Task: estimate the DFT (PBEsol) result for AlIn3PAs2Sb (space group Amm2).
Answer: electronic DOS in a window of about ±0.4 eV centered on the Fermi energy 0.460 states/eV per atom and formation energy referenced to the Cmmm phases of In₄PAs₂Sb and Al₄PAs₂Sb 12.53 meV atom⁻¹

Q: What does LAK give for orthorhombic Cd₃F₂Br₃Cl (space group Fmm2, orthorhombic) (remark: doubtful: it includes the strain energy of another functional's geometry)?
A: The E_f is -1.61 eV per atom.

Task: estimate the DFT (PBE) result for BaSr2TiSn2O9 (space group P-3m1).
Answer: electron effective mass 0.36 m_e

Task: estimate the DFT (PBE) result for the (001) surface of W2GeSi3 (space group Imma) (8.0 Å film).
Answer: computed energy gap 0.00 eV

Q: What does PET-MAD-S 1.6+D3(BJ) (machine-learned potential) give for Al4BSb5 (space group Imm2)?
A: The bulk modulus is 60 GPa.

Task: estimate the DFT (PBE) result for the (100) surface of In4GaAs5 (space group Imm2) (4.3 Å film).
Answer: computed energy gap 1.50 eV
Measurements on In0.8Ga0.2As (alloy, zinc blende, F-43m) find a band gap of 0.51 eV (film, 300 K, photoluminescence).

Task: estimate the PBE0 result for a (112̄0) slab of rhombohedral potassium yttrium tetrafluoride (KYF₄) (space group R3̄m, rhombohedral) (10.1 Å slab).
Answer: E_vac − E_VBM 9.53 eV

Task: estimate the PBE+D3(BJ) result for Te(As) in monoclinic Al₂PAs (space group Cm, monoclinic) (biaxially strained by -3.6% in the (112̄0) plane ({110} in cubic notation), 25% replaced by tellurium).
Answer: computed largest Eg near the Fermi energy 0.392 eV and computed energy gap between occupied and unoccupied states 0.000 eV